First-principles data

| formula | space group | system | experiment | theory | remark | result |
|---|---|---|---|---|---|---|
| Sc2FeAu | P4/mmm | - | - | r2SCAN | - | field gradient Vzz (Au) -18.2 ×10²¹ V/m²; field gradient's asymmetry (Au) 0.00; quadrupole coupling size (Au) 241 MHz; highest NQR line (Au) 120 MHz |
| AuScO₂ | R3̄m, #166 | 197Au Mössbauer spectroscopy | - | r2SCAN | - | quadrupole splitting (Au) -2.97 mm/s; field gradient Vzz (Au) -28.0 ×10²¹ V/m²; field gradient's asymmetry (Au) 0.00 |
| SrMo3O6(PO4)2 | P21/m | at 300 K | - | r²SCAN+U | - | frequency below which heat is carried in 100 nm grains (50%) 63 cm-1 |
| La₂CoAgGa | P2₁/m, #11 | - | - | r²SCAN + spin-orbit coupling | - | orbital moments (spins along [1 0 0.19], Co) 0.075 μB; orbital moments (spins along [104], Co) 0.065 μB |
| Na₂TiSb₂Se₆ | C2/m, #12 | - | - | r²SCAN+rVV10 shifted to the HSE06 gap | - | direct absorption at 589 nm 17 per μm |
| OsO(PO₄) | C2/c, #15 | - | - | r²SCAN shifted to the HSE06 gap | - | direct absorption at 589 nm 9.5 per μm |
| FeBON | Pmc2₁, #26 | - | - | HSE06 | - | calculated band gap 2.39 eV |
| B-Ta2O5 | C2/c | interstitial Cr | - | r²SCAN with HSE06 band edges | - | transition level above valence band (+1/0) 4.29 eV; transition level below conduction band (+1/0) 0.40 eV |
| La3IrPd2 | Cmmm | - | - | r2SCAN | - | field gradient Vzz (Ir) 2.50 ×10²¹ V/m²; field gradient's asymmetry (Ir) 0.69; quadrupole coupling size (Ir) 49.4 MHz; highest NQR line (Ir) 26.6 MHz |
| HfSnSi2O7 | C2 | V on Hf's site | - | r²SCAN with HSE06 band edges | - | emission width at 300 K (hole capture at charge -2) 0.71 eV |
| MnRuIrSn | F-43m | - | - | r²SCAN + spin-orbit coupling | - | magnetic anisotropy constant 0.60 MJ/m³; magnetic anisotropy energy 0.23 meV per magnetic atom |
| AuSn₃Se₄ | I4/mmm, #139 | 197Au Mössbauer spectroscopy | - | r²SCAN+rVV10 | - | quadrupole splitting (Au) -0.08 mm/s |
| La4OsRhCl2 | P2/m | - | - | r²SCAN+rVV10 | - | field gradient Vzz (Os) -20.3 ×10²¹ V/m²; field gradient's asymmetry (Os) 0.23; quadrupole coupling size (Os) 422 MHz; highest NQR line (Os) 213 MHz |
| Fd-3m C(110) on Pnma MoO3(100) | - | - | - | r²SCAN+rVV10 with HSE06 band edges | - | valence offset (film less substrate) 1.46 eV; conduction offset (film less substrate) 3.56 eV |
| Hf₃S₄ | Cmmm, #65 | - | - | r2SCAN | - | lowest plasmon 20.95 eV; width of hyperbolic range 0.00 eV |
| HgP₂H₄ | Cc, #9 | - | - | r2SCAN | - | field gradient Vzz (Hg) 4.46 ×10²¹ V/m²; field gradient's asymmetry (Hg) 0.74; quadrupole coupling size (Hg) 41.8 MHz; highest NQR line (Hg) 22.7 MHz |
| Ni₂PdPt | Cmmm, #65 | - | - | r2SCAN | - | quadrupole coupling size (Pd) 14.7 MHz; highest NQR line (Pd) 4.01 MHz; field gradient Vzz (Pt) 4.85 ×10²¹ V/m²; field gradient's asymmetry (Pt) 0.19 |
| MnRh₄ZnGa₂ | P4/mmm, #123 | - | - | r²SCAN + spin-orbit coupling | - | orbital moments (spins along b, Mn) 0.023 μB; orbital moments (spins along c, Mn) 0.023 μB |
| MnCrGeO₆ | P4₂nm, #102 | - | - | r²SCAN + spin-orbit coupling | - | orbital moments (spins along c, Mn) -0.013 μB |
| Sr₂ScGaS₅ | Cmc2₁, #36 | V_Sr, site 4a at 0 0.12 0 | - | r²SCAN with HSE06 band edges | further charges may be stable | transition level above valence band (+2/0) 0.59 eV |
| SrCu2O2 | I41/amd | on the r2SCAN structure | band gap 3.3 eV | G0W0@PBE | - | calculated band gap 3.19 eV |
| CoPd3Pt4 | I4/mmm | - | - | r²SCAN + spin-orbit coupling | - | orbital moments (spins along c, Co) 0.088 μB; orbital moments (spins along c, Pt) 0.095 μB |
| rock salt-structured potassium bromide (001) with a lead (111) overlayer | - | - | - | r²SCAN+rVV10 | - | spacing 3.60 Å |
| TlCr₂SnO₈ | C2/m, #12 | - | - | HSE06 | - | sizes of the largest moments within atomic spheres (Cr) 0.73 μB |
| Ca6NiAs2 | P-62m | - | - | r²SCAN+rVV10 | - | energy of formation -0.72 eV/atom |
| Y₂Ir₃Ge | P6₃/mmc, #194 | 193Ir Mössbauer spectroscopy | - | r2SCAN | - | quadrupole splitting (Ir) -3.62 mm/s; field gradient Vzz (Ir) -21.3 ×10²¹ V/m²; field gradient's asymmetry (Ir) 0.80 |
| K₂CuCrS₄ | Fddd, #70 | - | - | r²SCAN + spin-orbit coupling | - | magnetic anisotropy constant 0.0037 MJ/m³; magnetic anisotropy energy 0.0043 meV per magnetic atom |
| BaLaMnSe₃ | Cmcm, #63 | - | - | r²SCAN + spin-orbit coupling | - | orbital moments (spins along a, La) -0.009 μB; orbital moments (spins along a, Mn) 0.032 μB; orbital moments (spins along b, Mn) 0.037 μB |
| IrTe2Cl | R3m | - | - | r²SCAN+rVV10 | - | field gradient Vzz (Ir) 18.6 ×10²¹ V/m²; field gradient's asymmetry (Ir) 0.00; quadrupole coupling size (Ir) 367 MHz; highest NQR line (Ir) 184 MHz |
| Ca₆Zn₂Ga | Immm, #71 | - | - | r2SCAN | - | mean Bader basin volume (Ca) 19.5 Å³; mean Bader basin volume (Zn) 47.8 Å³; mean Bader basin volume (Ga) 59.9 Å³ |
| BaB₂Se₄ | Cccm, #66 | Bᵢ | - | r²SCAN+rVV10 with HSE06 band edges | further charges may be stable | transition level above valence band (+1/-1) 1.54 eV; transition level below conduction band (+1/-1) 1.00 eV |
| Li₂CeBiSe₄ | P2/m, #10 | - | - | r2SCAN | - | mean Bader charge (Li) 0.91 e; mean Bader charge (Ce) 1.79 e; mean Bader charge (Bi) 1.18 e; mean Bader charge (Se) -1.20 e |